Calculated properties

Crystal & Symmetry & Case & Theory & Remark & Result & observed \\
\hline
OsCsF6 & R-3m, no. 166 & - & PBEsol & - & bulk modulus 13 GPa & - \\
Sr2Mg2PdPtSi4 & C222 & - & SCAN & - & computed band-gap energy 0.0 eV & - \\
NaAg3ZrS4 & P-43m & - & ωB97X & - & computed band-gap energy 6.8 eV & - \\
AuKH3 & I4/mmm, no. 139 & - & MN15-L & - & hole effective mass (harmonic mean over directions) 0.354 m0 & - \\
PbCa3F8 & Pm-3m, no. 221 & +1.6% biaxial strain parallel to (001), zero out-of-plane strain & PBEsol & - & lowest optical-branch frequency at the BZ center (negative for an imaginary mode) 73.00 cm^-1; mean high-frequency relative permittivity 2.585; static refractive index n(0) averaged over directions 1.608; extraordinary minus ordinary refractive index -0.006 & - \\
InCu2Mg3 & P4/mmm, no. 123 & constrained to the Mg3Au2In lattice & HSE06 & - & DOS near E_F (about ±0.2 eV) 0.296 states/eV per atom & - \\
Sr2Pd3Ge & R-3m & - & HSE06 & - & formation energy per atom -0.8 eV/atom & - \\
ordered Cs2AuP0.5As0.5 & Amm2, no. 38 & - & r2SCAN & doubtful & ε_s 14 & - \\
Ba2N2Cl & C2/c, no. 15 & - & HSE06 & - & mean atomic volume 24 Å³/atom & - \\
RuHf2Si2 & Immm, no. 71 & - & r2SCAN & without LO-TO splitting & top zone-centre optical mode 456 cm^-1 & - \\
Cu2YLaO2Te2 & P4mm, no. 99 & - & DD-PBE0 & - & computed band-gap energy 1.9 eV & - \\
Ag2KPS4 & I-42m, no. 121 & - & PBEsol & - & mean atomic volume 22 Å³/atom & volume = 22.56 Å³/atom (diffraction) \\
ZnGeP2 & C222, no. 21 & - & vdW-DF-cx & - & mean atomic volume 20 Å³/atom & ZnGeP2 (I-42d): volume = 20.05 Å³/atom (diffraction) \\
Heusler GaMnCo2 & - & (111) biaxial strain, ε = -2% & HSE06 & doubtful; without LO-TO splitting & top zone-centre optical mode 274 cm^-1 & GaMnCo2 (Fm-3m): highest zone-centre phonon = 260 cm⁻¹ (film, room-temperature infrared reflectance and transmittance) \\
Mn4HgSTe4 & R3m & - & MACE-MPA-0 (machine-learned potential) & not the ground state & bulk modulus 38 GPa & - \\
ordered NbSe0.5S1.5 & Cm, no. 8 & - & HSE06+D3(BJ) & - & formation energy per atom -1.2 eV/atom & - \\